DFT results

Compound; Symmetry; Case; Theory; Remark; Result; measured
CdZnBe₂S₄; Pm, no. 6; -; MACE-MPA-0 (machine-learned potential); -; average volume per atom 18 Å3/atom; -
ZnGa2SnAs4; I-42m; -; r²SCAN; -; formation energy per atom -0.4 eV/atom; -
Ba2IrO4; I4/mmm; -0.5% biaxial strain in the (110) plane; SG4; -; average volume per atom 15 Å3/atom; -
Pt₂ZrHfSe₄Te₄; Cm, no. 8; -; SCAN+rVV10; -; "DOS within ~0.4 eV of EF 0.186 states/eV per atom; ΔH_mix relative to HfPtSe₂Te₂ (P3m1) and ZrPtSe₂Te₂ (P3m1) 0.080 meV atom⁻¹"; -
RbKLi2Se2; P4mm; +3% biaxial strain in the (110) plane, other dimensions held; PBEsol+D3(BJ); -; "strain-induced change in total energy 8.943 meV atom⁻¹; avg. in-plane stress (+ = tension) 1.875 GPa"; -
Ni2B; I4/mcm; +2.4% uniaxial strain along [001]; r²SCAN; -; "a-axis lattice constant 4.896 Å; c 4.315 Å; mass per unit volume 8.231 g/cm³; mean distance to the closest neighbouring atom 2.112 Å; d_min(Ni–first shell) 2.112 Å; maximum first-shell bond length around nickel 2.730 Å"; "unstrained Ni2B (C16, I4/mcm): a = 4.991, c = 4.247 Å; unstrained Ni2B (I4/mcm): density = 7.9 g/cm³ (298 K)"
weberite-type TaLa₃O₇; Cmcm, no. 63; -; AM05; -; calculated electronic band gap 3.5 eV; band gap = 4.6 eV (orthorhombic weberite)
Ga₄Cu₂Sc; R-3m, no. 166; -; HSE06; -; average volume per atom 16 Å3/atom; -
SrZn2F6; P-31m; +1% uniaxial strain along [1-100]; PBEsol; -; "strain-induced change in total energy 0.255 meV atom⁻¹; stress along the uniaxial loading direction (positive for tension) 0.581 GPa"; -
PbSnS₂; R-3m, no. 166; -; LDA; -; formation energy per atom -0.6 eV/atom; -
ZnCuAuRh; Pmmm, no. 47; -; PBEsol; -; "Poisson's ratio (Hill) 0.361; longitudinal sound speed in the polycrystalline material 4.473 km/s; S-wave velocity of the polycrystalline material 2.086 km/s; elastic-constant Debye temperature TD 292.1 K"; -
high-pressure clinoenstatite (MgSiO3); C2/c; -; optPBE-vdW; without LO-TO splitting; highest-frequency Γ mode without LO–TO splitting 1029 cm-1; MgSiO3 (R-3): highest zone-centre phonon = 802 cm⁻¹ (powder, 293 K, Raman spectroscopy)